β-ZnP<sub>2</sub> (P2<sub>1</sub>/c) by r2SCAN+D3(BJ)-ATM+SOC => calculated widest DOS gap near the Fermi level E<sub>F</sub> 0.971 eV, calculated highest occupied to lowest unoccupied eigenvalue gap 0.971 eV; vs observed: band gap = 1.6 eV (a direct gap, at an unstated temperature, from exciton absorption spectra)
monoclinic Sr<sub>2</sub>LuBiO<sub>6</sub> (C2/m), hafnium-on-lutetium substitution, 1/4 substitution by BLYP => calculated widest DOS gap near the Fermi level E<sub>F</sub> 2.308 eV, calculated highest occupied to lowest unoccupied eigenvalue gap 0.000 eV
orthorhombic Sc<sub>4</sub>In<sub>3</sub>N<sub>7</sub> (Imm2), carbon-on-nitrogen substitution (site 3 of 7), 1/14 substitution by hybrid DFT (HSE06) => calculated widest DOS gap near the Fermi level E<sub>F</sub> 1.461 eV, calculated highest occupied to lowest unoccupied eigenvalue gap 0.000 eV
rhombohedral NaRhS<sub>2</sub> (R-3m), neutral sulfur vacancy defect, 28-atom host supercell by HISS => calculated widest DOS gap near the Fermi level E<sub>F</sub> 1.581 eV, calculated highest occupied to lowest unoccupied eigenvalue gap 1.581 eV
orthorhombic In<sub>2</sub>Al<sub>3</sub>P<sub>2</sub>As<sub>3</sub> (Imm2), neutral aluminum antisite on the phosphorus site (next to 4 Al), 30-atom host supercell by DFT-PBEsol => calculated widest DOS gap near the Fermi level E<sub>F</sub> 0.531 eV, calculated highest occupied to lowest unoccupied eigenvalue gap 0.000 eV
tetragonal CsKPdH<sub>4</sub> (I-4m2), neutral palladium vacancy defect, 56-atom host supercell by PBEsol0 => calculated widest DOS gap near the Fermi level E<sub>F</sub> 3.507 eV, calculated highest occupied to lowest unoccupied eigenvalue gap 3.507 eV
monoclinic Ga<sub>2</sub>AlN<sub>3</sub> (Cc), carbon-on-nitrogen substitution (site 2 of 3), 1/24 substitution by hybrid DFT (HSE06) => calculated widest DOS gap near the Fermi level E<sub>F</sub> 2.269 eV, calculated highest occupied to lowest unoccupied eigenvalue gap 1.109 eV, total magnetization of the cell 1 μ_B, highest spin moment of any atom 0.444 μ_B; vs observed: Ga2AlN3 (alloy, P63mc): band gap = 4.09 eV (film, photoluminescence peak)
rhombohedral CsRb<sub>2</sub>Ag<sub>3</sub>As<sub>2</sub> (R-3m), neutral arsenic vacancy defect, 32-atom host supercell by DFT-PBEsol (remark: doubtful) => calculated widest DOS gap near the Fermi level E<sub>F</sub> 0.978 eV
InSb5Te9 (P3m1), neutral Te vacancy (site 3 of 9), 45-atom cell by rMGGAC => calculated widest DOS gap near the Fermi level E<sub>F</sub> 0.354 eV, calculated highest occupied to lowest unoccupied eigenvalue gap 0.354 eV
vacancy-ordered double perovskite K<sub>2</sub>TiCl<sub>6</sub>, neutral copper interstitial defect, 36-atom host supercell by hybrid DFT (HSE06) => calculated widest DOS gap near the Fermi level E<sub>F</sub> 1.507 eV, total magnetization of the cell 1 μ_B
SrSbO2Cl (Cmcm) by hybrid DFT (HSE06) => calculated widest DOS gap near the Fermi level E<sub>F</sub> 4.191 eV, calculated highest occupied to lowest unoccupied eigenvalue gap 4.191 eV
monoclinic Sr<sub>2</sub>ScSbO<sub>6</sub> (C2/m) by HISS+SOC => calculated widest DOS gap near the Fermi level E<sub>F</sub> 6.934 eV, calculated highest occupied to lowest unoccupied eigenvalue gap 6.934 eV
monoclinic PNO (Cc), arsenic-on-nitrogen substitution, 25% As doping by DD-r2SCANH => calculated widest DOS gap near the Fermi level E<sub>F</sub> 5.481 eV, calculated highest occupied to lowest unoccupied eigenvalue gap 5.481 eV
Mg2Al3GaO8 (Cm) by DD-PBE0 => calculated widest DOS gap near the Fermi level E<sub>F</sub> 7.429 eV, calculated highest occupied to lowest unoccupied eigenvalue gap 7.429 eV
B3Si (Imma), Cr substituting for B (site 2 of 4), 1 in 24 by hybrid DFT (HSE06) => calculated widest DOS gap near the Fermi level E<sub>F</sub> 0.983 eV, calculated highest occupied to lowest unoccupied eigenvalue gap 0.983 eV, total magnetization of the cell 3 μ_B, highest spin moment of any atom 2.656 μ_B; vs observed: undoped B3Si (Imma): band gap = 2.0 eV (diffuse reflectance)
trigonal NaPdO<sub>6</sub>I (P312), sulfur-on-oxygen substitution, 5.56% S doping by r2SCANh => calculated widest DOS gap near the Fermi level E<sub>F</sub> 2.246 eV, calculated highest occupied to lowest unoccupied eigenvalue gap 2.246 eV
B-Nb<sub>2</sub>O<sub>5</sub> (C2/c), iron-on-niobium substitution, 1/8 substitution by hybrid DFT (HSE06) => calculated widest DOS gap near the Fermi level E<sub>F</sub> 2.225 eV, calculated highest occupied to lowest unoccupied eigenvalue gap 2.225 eV, total magnetization of the cell 3 μ_B, highest spin moment of any atom 2.143 μ_B; vs observed: undoped Nb2O5 (orthorhombic, Pbam): band gap = 3.5 eV
Cu2ZnGeTe4 (I-4), Cd substituting for Cu (site 2 of 2), 25% Cd by WC => calculated widest DOS gap near the Fermi level E<sub>F</sub> 0.275 eV, calculated highest occupied to lowest unoccupied eigenvalue gap 0.000 eV
monoclinic Zn<sub>2</sub>GeSiN<sub>4</sub> (Pm), neutral zinc vacancy defect (4-fold site), 32-atom host supercell by r2SCAN+rVV10+SOC => calculated widest DOS gap near the Fermi level E<sub>F</sub> 1.480 eV, calculated highest occupied to lowest unoccupied eigenvalue gap 0.075 eV
monoclinic Ga<sub>5</sub>P<sub>4</sub>Sb (Cm), neutral gallium vacancy defect (site 5 of 5), 30-atom host supercell by hybrid DFT (HSE06) (remark: doubtful: the run may have ended in a false, metastable or unconverged electronic or spin state) => calculated widest DOS gap near the Fermi level E<sub>F</sub> 1.311 eV, calculated highest occupied to lowest unoccupied eigenvalue gap 0.000 eV
trigonal Mg<sub>2</sub>Zn<sub>4</sub>S<sub>5</sub>Te (P3), calcium-on-magnesium substitution (4-fold site), 1/6 substitution by r2SCANh => calculated widest DOS gap near the Fermi level E<sub>F</sub> 3.395 eV, calculated highest occupied to lowest unoccupied eigenvalue gap 3.395 eV
monoclinic In<sub>3</sub>GaAl<sub>2</sub>P<sub>6</sub> (Cm) by hybrid DFT (HSE06) => calculated widest DOS gap near the Fermi level E<sub>F</sub> 2.123 eV, calculated highest occupied to lowest unoccupied eigenvalue gap 2.123 eV
cubic ZrAuIn (F-43m), thallium-on-indium substitution, 1/8 substitution by hybrid DFT (HSE06) => calculated widest DOS gap near the Fermi level E<sub>F</sub> 0.676 eV, calculated highest occupied to lowest unoccupied eigenvalue gap 0.676 eV
rhombohedral Al<sub>2</sub>B<sub>5</sub>N<sub>7</sub> (R3m), carbon-on-nitrogen substitution (site 4 of 7), 14.3% C doping by HLE16 => calculated widest DOS gap near the Fermi level E<sub>F</sub> 1.681 eV, calculated highest occupied to lowest unoccupied eigenvalue gap 0.000 eV
tetragonal MgHgZn<sub>2</sub>S<sub>4</sub> (I-42m) by DD-PBE0 => calculated widest DOS gap near the Fermi level E<sub>F</sub> 2.877 eV, calculated highest occupied to lowest unoccupied eigenvalue gap 2.877 eV
orthorhombic Zr<sub>2</sub>TiGeO<sub>8</sub> (Cmm2), phosphorus-on-oxygen substitution (site 1 of 4), 1/16 substitution by hybrid DFT (HSE06) => calculated widest DOS gap near the Fermi level E<sub>F</sub> 1.930 eV, calculated highest occupied to lowest unoccupied eigenvalue gap 1.930 eV, total magnetization of the cell 1 μ_B, highest spin moment of any atom 0.401 μ_B
TeSeF (P-1) by HSE06+D3(BJ) => calculated widest DOS gap near the Fermi level E<sub>F</sub> 0.356 eV, calculated highest occupied to lowest unoccupied eigenvalue gap 0.356 eV
trigonal Al<sub>3</sub>P<sub>2</sub>As (P3m1), silicon-on-arsenic substitution, 1/4 substitution by DFT (LDA) (remark: doubtful: the moment doesn't fit the electron count, so bands are partly filled on this k-mesh) => calculated widest DOS gap near the Fermi level E<sub>F</sub> 0.642 eV, calculated highest occupied to lowest unoccupied eigenvalue gap 0.000 eV
CuInSnS<sub>4</sub> thiospinel (Imma) by hybrid DFT (HSE06) => calculated widest DOS gap near the Fermi level E<sub>F</sub> 1.358 eV, calculated highest occupied to lowest unoccupied eigenvalue gap 1.358 eV; vs observed: CuInSnS4 (alloy, Fd-3m): band gap = 1.52 eV (UV-vis-NIR spectroscopy)
monoclinic Sc<sub>5</sub>Al<sub>3</sub>N<sub>8</sub> (P2/m), zinc-on-aluminum substitution (site 1 of 2), 1/6 substitution by DFT-PBEsol => calculated widest DOS gap near the Fermi level E<sub>F</sub> 0.439 eV, calculated highest occupied to lowest unoccupied eigenvalue gap 0.000 eV
tetragonal GaPSe<sub>4</sub> (P-42c), tin-on-gallium substitution, 1/4 substitution by evGW@r2SCAN (remark: doubtful) => calculated widest DOS gap near the Fermi level E<sub>F</sub> 1.065 eV
MgCd2Se3 (P1), Bi substituting for Se (site 1 of 6), 1 in 12 by hybrid DFT (HSE06) (remark: doubtful) => calculated widest DOS gap near the Fermi level E<sub>F</sub> 0.304 eV, total magnetization of the cell 1 μ_B